In the lab, unstrained GaP (F-43m) shows an electronic permittivity of 9.1 (300 K). In the lab, unstrained GaP (zincblende, F-43m) shows a refractive index of 3.36 (300 K). We ran DFT (PBE) on zincblende gallium phosphide ((001) in-plane biaxial strain of +0.8%) and found that its average high-frequency dielectric constant is 10.74 and its orientationally averaged refractive index in the long-wavelength limit is 3.277.
When GeSiO4 in Cmmm ((001) in-plane biaxial strain of +2%) is calculated with DFT-LDA, the average high-frequency dielectric constant is 3.953 and the orientationally averaged refractive index in the long-wavelength limit is 1.988.
We ran DFT (PBE) on beta-sodium disulfide (remark: doubtful) and found that its average high-frequency dielectric constant is 4.067 and its orientationally averaged refractive index in the long-wavelength limit is 2.017.
When magnesium silicon nitride in R3m ((0001) in-plane biaxial strain of +1.5%) is calculated with DFT (PBE) (remark: doubtful), the average high-frequency dielectric constant is 4.909.
Experimentally, SrTe (Fm-3m) has a refractive index of 2.408 (at 589 nm). We ran PBE+D3 on rock-salt SrTe in Fm-3m and found that its average high-frequency dielectric constant is 6.058, its orientationally averaged refractive index in the long-wavelength limit is 2.461 and its linear birefringence (e-ray index minus o-ray index) is 0.000.
We ran DFT (PBEsol) on ScInN2 in P3m1 and found that its average high-frequency dielectric constant is 7.038.
We ran PBE+D3(BJ) on Se2S in C2 ((001) in-plane biaxial strain of -1%) (remark: doubtful) and found that its average high-frequency dielectric constant is 14.09 and its orientationally averaged refractive index in the long-wavelength limit is 3.753.
We ran PBEsol+D4 on MgZnO2 in P3m1 (at a pressure of 15 GPa) and found that its average high-frequency dielectric constant is 3.762 and its orientationally averaged refractive index in the long-wavelength limit is 1.940.
When In5BP6 in Cm is calculated with DFT (PBEsol) (remark: doubtful), the average high-frequency dielectric constant is 12.43.
As measured, GaN (zinc blende, F-43m) at ambient pressure has an electronic permittivity of 5.35 (single crystal, 300 K). When zincblende gallium nitride (at a pressure of 6 GPa) is calculated with DFT (PBEsol), the average high-frequency dielectric constant is 5.763.
When barium tetrafluorostannate in P4/nmm (uniaxially strained by +3% along [110]) is calculated with PBE+D3(BJ), the average high-frequency dielectric constant is 3.157 and the orientationally averaged refractive index in the long-wavelength limit is 1.777.
We ran DFT (r2SCAN) on Zr3Si3N8 in P-6 (with the lattice vectors of Ge3Si3N8) and found that its average high-frequency dielectric constant is 6.186 and its orientationally averaged refractive index in the long-wavelength limit is 2.487.
We ran DFT (PBE) on Ag2ClBr in R-3m (-1.5% biaxial strain in the (0001) plane) (remark: doubtful) and found that its average high-frequency dielectric constant is 5.491.
We ran DFT (r2SCAN) on K2TaBiO6 in Fm-3m (remark: doubtful) and found that its average high-frequency dielectric constant is 5.138 and its orientationally averaged refractive index in the long-wavelength limit is 2.267.
We ran DFT (PBE) on Zn2TeSe in P-4m2 (+1% biaxial strain in the (100) plane) (remark: doubtful) and found that its average high-frequency dielectric constant is 8.459.
Measurements on unstrained BN (F-43m) find an electronic permittivity of 4.46. We ran revPBE+D3(BJ) on BN in F-43m (-0.8% biaxial strain in the (001) plane) and found that its average high-frequency dielectric constant is 4.610.
When CsBa2AsCl2 in P-6m2 is calculated with DFT (PBEsol) (remark: doubtful), the average high-frequency dielectric constant is 4.785.
We ran DFT (PBEsol) on MgSiSb2 in Pna21 (remark: doubtful) and found that its average high-frequency dielectric constant is 12.93 and its orientationally averaged refractive index in the long-wavelength limit is 3.595.
Experimentally, AlAs (F-43m) has an electronic permittivity of 8.2 (zinc-blende) and a refractive index of 3.2 (sphalerite, at 540 nm). We ran DFT (PBE) on cubic aluminum arsenide and found that its average high-frequency dielectric constant is 9.540, its orientationally averaged refractive index in the long-wavelength limit is 3.089 and its linear birefringence (e-ray index minus o-ray index) is 0.000.
When CdZnSSe in Pmm2 is calculated with DFT (PBE) (remark: doubtful), the average high-frequency dielectric constant is 6.935 and the orientationally averaged refractive index in the long-wavelength limit is 2.633.
We ran DFT (r2SCAN) on MgZn2O3 in P-3m1 (at a pressure of 9 GPa) and found that its average high-frequency dielectric constant is 4.038.
Experimentally, unstrained CsBr (Pm-3m) has an electronic permittivity of 2.83 and a refractive index of 1.662 (single crystal). We ran DFT (PBEsol) on cesium bromide in Fm-3m (with the lattice vectors of CsI) and found that its average high-frequency dielectric constant is 2.397, its orientationally averaged refractive index in the long-wavelength limit is 1.548 and its linear birefringence (e-ray index minus o-ray index) is 0.000.
In experiments on Cs3Sb (phase not stated) at ambient pressure, the refractive index is 3.81 (at 650 nm). When Cs3Sb in Fm-3m (at 2 GPa) is calculated with DFT-LDA (remark: doubtful), the average high-frequency dielectric constant is 9.208 and the orientationally averaged refractive index in the long-wavelength limit is 3.034.
Experiment gives KBr (Fm-3m) an electronic permittivity of 2.34 and a refractive index of 1.53. We ran DFT (PBEsol) on potassium bromide in F-43m and found that its average high-frequency dielectric constant is 2.089, its orientationally averaged refractive index in the long-wavelength limit is 1.445 and its linear birefringence (e-ray index minus o-ray index) is 0.000.